HgBi2O4 in C2/m by HSE -> calculated band gap 3.2 eV
MnNiV2O7 in C2, -3% uniaxial strain along [001] by GGA-PBEsol (remark: not the ground state) -> calculated band gap 0.0 eV
triclinic C10H6N2Se2 in P-1, no. 2 by HSE06+D3(BJ) -> calculated band gap 0.7 eV
sulvanite-type Cu3TaS4 in P-43m by revTPSS -> calculated band gap 2.0 eV [expt.: optical gap = 2.7 eV (at an unstated temperature, by optical absorption)]
rhombohedral Al6Si5 in R-3c, no. 167, under an applied pressure of 20 GPa by HSE -> calculated band gap 0.7 eV
trigonal CdSe2Sn in P3m1, no. 156 by PBEsol0 -> calculated band gap 1.2 eV
tetragonal CGeSi in I-4m2, no. 119, under biaxial strain of -1.5% in the (001) plane by HSE -> calculated band gap 0.0 eV
CsCdTlP2 in C2/m by r²SCAN -> calculated band gap 0.3 eV
hexagonal KNaRbSb in P6_3mc, no. 186 by LC-ωPBE -> calculated band gap 4.8 eV
monoclinic O8SSeTe2 in Cm, no. 8, +1% uniaxial deformation along [010], cell otherwise fixed by HSE -> calculated band gap 4.0 eV
trigonal ordered In0.5Al0.5As in P3m1, no. 156 by TASK -> calculated band gap 1.8 eV
orthorhombic PbS in Cmcm, no. 63 by rev-vdW-DF2 -> calculated band gap 1.0 eV [expt.: PbS (rock salt): band gap = 0.4 eV (end member of PbS-SrS alloy series)]
tetragonal AlCuRu2 in P4/mmm, no. 123 by HSE -> calculated band gap 0.0 eV
tetragonal AlNi12P3 in P4/mmm, no. 123, under biaxial strain of -1.6% in the (100) plane by HSE -> calculated band gap 0.0 eV
hexagonal MgSnZn in P6_3/mmc, no. 194 by HSEsol -> calculated band gap 0.0 eV
Ca3Se2S in Pm by GGA-PBEsol -> calculated band gap 2.4 eV
tetragonal As4Ca2Ir3 in P4mm, no. 99, cell parameters taken from Ca2Co3As4 by PBEsol+SOC -> calculated band gap 0.0 eV
tetragonal Ge2LaNiSn in I4mm, no. 107 by PBEsol+DMFT -> calculated band gap 0.0 eV
monoclinic Cu7Pd3 in C2/m, no. 12, under uniaxial strain of -1.2% in the [001] direction by HSE -> calculated band gap 0.0 eV
monoclinic Br4CrLi2 in C2/m, no. 12 by HSE -> calculated band gap 2.9 eV
WMo2Se4Te2 in P3m1, +3.6% uniaxial strain along [11-20] by HSE06+D3 -> calculated band gap 0.7 eV
SiS in Cmc21 by rVV10 (remark: doubtful: the gap is so narrow that the bands may be crossed or inverted) -> calculated band gap 0.1 eV
tetragonal AlCo4GeMn2 in P4/mmm, no. 123, +3% uniaxial deformation along [001], cell otherwise fixed by MVS -> calculated band gap 0.0 eV
tetragonal AgBaHfNaS4 in P-42c, no. 112 by HSE -> calculated band gap 2.7 eV
tetragonal Cd2InLiSe4 in I-42m, no. 121 by TASK -> calculated band gap 2.5 eV
MoRu6Co in Cmm2, +1.6% uniaxial strain along [010], other dimensions held by r²SCAN -> calculated band gap 0.0 eV
Ba3ZrTi2O9 in Amm2, at 3 GPa by GW (G0W0@r²SCAN) -> calculated band gap 3.6 eV
Ba4Mg4AsP3O2 in Amm2, -3% biaxial strain in the (010) plane by HSE -> calculated band gap 0.8 eV
triclinic Au2BiNi6SbSn4 in P1, no. 1 by HSE -> calculated band gap 0.0 eV
triclinic ordered BaZnSe1.5S0.5 in P1, no. 1 by GLLB-SC -> calculated band gap 4.1 eV
hexagonal Se8SnW3 in P-6m2, no. 187 by r²SCAN-L -> calculated band gap 0.0 eV
cubic Mg2Pb in Fm-3m, no. 225 by r²SCAN -> calculated band gap 0.2 eV